Calculated properties

| Compound | Space group | Case | Method | Remark | Result | observed |
|---|---|---|---|---|---|---|
| intermetallic InAl5 | #123 | - | PBEsol | without LO-TO splitting | highest optical phonon frequency at Γ 309 cm⁻¹ | - |
| YAu2Al4Si (yttrium gold aluminum silicide) | #129 | point defect In_Au (5-fold site), 1 in 8 | r2SCAN | - | lattice parameter along the a axis 5.973 angstrom; unit-cell edge length c 8.387 angstrom; average distance from the impurity site to the 5 nearest atoms 2.688 angstrom; lattice volume change on a per-atom basis 1.504 % | - |
| Mg4P6N12S | I-43m | Ag substituting for Mg, 25% Ag | r2SCAN | - | net magnetic moment of the simulation cell (spin only) 0.997 μ_B; largest local spin magnetic moment μ_spin 0.272 μ_B | - |
| intermetallic La2Pd3ZnSn4 | #21 | point defect Ge_Sn (site 1 of 3), 1 in 12 | PET-OMAD-S (machine-learned potential) | - | ΔE_sub 0.1 eV | - |
| LaAuZnAs2 (lanthanum gold zinc arsenide) | #156 | point defect V_Zn (q = 0), 45-atom cell, from the pure elements | PBEsol | - | energy of formation 0.8 eV | - |
| MnBiSe2Br | - | (001) film, about 13 Å thick, with In for the outermost Bi | HSE12 | - | computed VBM–CBM gap 0.0 eV | - |
| TiAl3-type VPd3 | - | - | PBEsol+SOC | not the ground state | computed VBM–CBM gap 0.0 eV | - |
| rhombohedral graphite (C) | R-3m | S substituting for C, 1 in 50 | HSE12s | - | computed widest band gap in the vicinity of the Fermi level 0.514 eV; computed highest occupied to lowest unoccupied eigenvalue gap 0.514 eV | undoped C (diamond, Fd-3m): band gap = 5.47 eV |